Computed values

At the HSE06, on the structure from r²SCAN+U level, O4VZn2 (space group Imma) shows an electronic permittivity of 4.68.

According to r²SCAN+rVV10, Ag2SbSe3 (space group Pnma) has a formation energy of -0.17 eV/atom.

According to HSE06, without spin-orbit coupling, rhombohedral DyFO (remark: 4f levels left out) has a calculated band gap in the photodiode of 6.66 eV.

At the DFT (r2SCAN) level, a (211) slab of Pt4Rh5 (space group I4/mmm) shows a work function of 4.92 eV.

At the AMSET without the carriers' screening of phonons (r²SCAN's bands fitted to HSE06's, with spin-orbit coupling) level, ordered Cd0.5Zn0.5Te (space group I-42d) shows a mobility of holes at 900 K by AMSET of 18 cm²/(V s), a peak power factor with holes at 900 K by AMSET of 15.6 μW/(cm K²), a Seebeck coefficient with 10¹⁹ holes per cm³ at 900 K by AMSET of 426 μV/K, a peak figure of merit with holes at 900 K for an assumed lattice of 0.83, a mobility of holes at 900 K by AMSET along the second-best axis of 17 cm²/(V s) and a rate at which polar phonons scatter holes in the pure crystal at 900 K of 157.9 per ps.

At the DFT (r2SCAN) level, calcium ferrite-type Al2MgO4 shows an electronic permittivity of 3.09, a lowest optical vibration of 121 cm⁻¹, a highest vibration at Γ, with the longitudinal shift of 904 cm⁻¹ and a polar coupling factor 1/ε∞ − 1/ε0 of 0.255. Experiment gives Al2MgO4 (Fd-3m) an electronic permittivity of 2.95 (square of refractive index, labelled sodium D line).

According to DFT (r2SCAN), O6RuSr2Ta (space group P2_1/c) has a formation energy of -2.75 eV/atom.

According to DFT (r2SCAN), Sr4Zn (space group Cmcm) has a volume of 47.1 Å³/atom.

At the DFT (r2SCAN) level, AlFO4Sr3 (space group I4/mcm) shows a lattice thermal conductivity in its best direction at 300 K by the Boltzmann equation in r2SCAN of 1.94 W/(m K).

At the first-order quasi-harmonic phonons in HSE06 (with r²SCAN's k-mesh correction) level, BiSc3Te2 (space group Immm) shows a volume at 300 K with vibrations by HSE06 of 26.02 Å³ per atom and a share of the positive part of the expansion at 300 K that modes with a negative Grüneisen parameter cancel, by HSE06 of 1 %.

At the DFT (r2SCAN) level, hexagonal La2O2S shows a density of 5.72 g/cm³, an energy above competing phases of -121 meV/atom and a cohesive energy of 6.75 eV/atom. When La2O2S (P-3m1) is measured, the density is 5.87 g/cm³ (293 K).

According to r²SCAN+rVV10, a (101) slab of Al6Co (space group Cmcm) (no spin) has a surface energy of 1.15 J/m2.

According to an independent-particle absorption spectrum (r²SCAN+U), Cu3Ge5K2O14 (space group P-1) has a limiting solar efficiency of a film 100 nm thick of 5.3 %.

At the r²SCAN, harmonic level, cadmium thiogallate (CdGa2S4) (element: Cd) shows a lowest optical phonon at Γ (negative if imaginary) by r2SCAN of 83 cm⁻¹, a highest phonon at Γ without the LO shift by r2SCAN of 363 cm⁻¹, a lowest phonon among the waves that double the cell (negative if imaginary) by r2SCAN of 44 cm⁻¹, a most imaginary phonon (negative, or 0 if there is none) by r2SCAN of 0 cm⁻¹, a top of the phonon spectrum by r2SCAN of 389 cm⁻¹ and a mean phonon frequency by r2SCAN of 216 cm⁻¹. In the lab, CdGa2S4 (I-4) shows a highest zone-centre phonon of 363 cm⁻¹ (single crystal, room-temperature Raman).

At the DFT (r2SCAN) level, Ba8Nb19O36Zr (space group P4/mmm) shows a width of the hyperbolic range of photon energy of 0.41 eV, a chroma C* of 14, a lightness L* of 65, a redness a* of -2, a yellowness b* of 14 and a least plasma energy over polarisations of 0.49 eV.

According to r²SCAN+rVV10, a (131) slab of InLu3S6 (space group Cmc2_1) has a surface energy of 0.81 J/m2.

According to DFT (r2SCAN), a (101) slab of C2Nb2V (space group C2/m) has a work function of 3.60 eV.

According to r²SCAN+U, CaCu3O12Sn4 (space group Im-3) has a highest vibration at Γ, without the longitudinal shift of 696 cm⁻¹, a share of the strongest infrared line in the strength of all of 27 %, a strength of the strongest infrared line of 3697 km/mol per formula unit, a strength per volume of all the infrared lines of 60.08 km/mol per Å³ and a frequency of the strongest infrared line of 500 cm⁻¹.

According to DFT (r2SCAN), Ga7AlAs8 (space group F-43m) has a lattice thermal conductivity along a at 300 K by the Boltzmann equation in r2SCAN of 33.46 W/(m K), a lattice thermal conductivity along b at 300 K by the Boltzmann equation in r2SCAN of 33.46 W/(m K), a lattice thermal conductivity along c at 300 K by the Boltzmann equation in r2SCAN of 33.46 W/(m K), a free path beyond which half of the heat is carried at 300 K by the Boltzmann equation in r2SCAN of 322.8 nm, a mean lattice thermal conductivity with one isotope of each element at 300 K by the Boltzmann equation in r2SCAN of 34.10 W/(m K) and a share of the heat-carrying phonons' scattering that is by four-phonon collisions at 300 K by the Boltzmann equation in r2SCAN of 9.0 %.

At the DFT (r2SCAN) level, CoFe (space group R-3m) shows a volume of 11.6 Å³/atom. Experiment gives CoFe (Pm-3m) a volume of 11.66 Å³/atom (diffraction).

At the DFT (r2SCAN) level, 2H-AgCoO2 shows a shear modulus of 59 GPa and a Young's modulus of 159 GPa.

According to DFT (r2SCAN), Cu3PTe2S2 (space group Pmn21) has a net magnetic moment of 0.00 μB/atom.

At the r²SCAN+rVV10 level, As2OSe2 (space group P-1) shows a net magnetic moment of 0.00 μB/atom.

At the AMSET without the carriers' screening of phonons (r²SCAN's bands fitted to HSE06's, with spin-orbit coupling) level, GaS6Y3 (space group Cmc2_1) shows a mobility of electrons at 600 K by AMSET of 6 cm²/(V s), a peak power factor with electrons at 600 K by AMSET of 7.1 μW/(cm K²), a Seebeck coefficient with 10¹⁹ electrons per cm³ at 600 K by AMSET of -457 μV/K, a peak figure of merit with electrons at 600 K for an assumed lattice of 0.36, a mobility of electrons at 600 K by AMSET along the second-best axis of 5 cm²/(V s) and a rate at which polar phonons scatter electrons in the pure crystal at 600 K of 301.3 per ps.

According to r²SCAN+DMFT at 600 K with no U on the anions and a fixed double counting, CoFeP (space group Pnma) (double counting: fixed, bands: r2scan, kelvin: 600) has a resistivity's change with a tenth of the assumed scattering rate of 6 % and a paramagnet's electronic thermal conductivity at 600 K by DMFT of 6.8 W/(m K).

According to G0W0@r²SCAN, Ca3Pd2 (space group I4/mmm) has a lifetime of electrons at 2 eV by G0W0 of 4.8 fs, an inelastic mean free path of electrons at 2 eV by G0W0 of 1.8 nm, an inelastic mean free path of electrons at 5 eV by G0W0 of 0.4 nm, a lifetime of holes at 2 eV by G0W0 of 8.0 fs and an inelastic mean free path of holes at 2 eV by G0W0 of 2.7 nm.

At the r²SCAN+DMFT at 600 K with J = 0.3 eV and a fixed double counting, paramagnetic, with an assumed rate for phonons level, XA-type CoFe2Si (j: 0.3, double counting: fixed, bands: r2scan, kelvin: 600) shows a paramagnet's resistivity at 600 K by DMFT of 104 μΩ cm.

According to DFT (r2SCAN), GeTe3Tl3 (space group P-1) has a density of 7.13 g/cm³, an energy above competing phases of -18 meV/atom and a cohesive energy of 2.73 eV/atom. When it is measured, the density is 7.61 g/cm³ (experimental density).

At the r²SCAN+rVV10 level, Mg2S4SeZn3 (space group I-4m2) shows a calculated least direct gap of 2.95 eV.

According to DFT (r2SCAN), CrN2Zn (space group Pna2_1) has a density of 5.37 g/cm³, an energy above competing phases of 57 meV/atom, a cohesive energy of 4.05 eV/atom and a states at Fermi level of 0.08 per eV per atom.

At the DFT (r2SCAN) level, Ba2CuRh (space group P6_3/mmc) shows a resistivity at 300 K of a square wire 8 nm wide in r2SCAN, with any correction for spin-orbit coupling of 51.1 μΩ cm, a Drude lifetime of the electrons at 300 K in r2SCAN, with any correction for spin-orbit coupling of 49.3 fs, a phonon-limited resistivity at 77 K by Ziman's formula in r2SCAN, with any correction for spin-orbit coupling of 5.02 μΩ cm, a plasma energy in r2SCAN of 2.07 eV, a rise of the phonon-limited resistivity with temperature at 300 K in r2SCAN, with any correction for spin-orbit coupling of 0.343 % per K and a ratio of the highest to the lowest resistivity by direction in r2SCAN, with any correction for spin-orbit coupling of 1.58.

According to DFT (r2SCAN), C2GaZr4 (space group P6_3/mmc) has a formation energy of -0.78 eV/atom.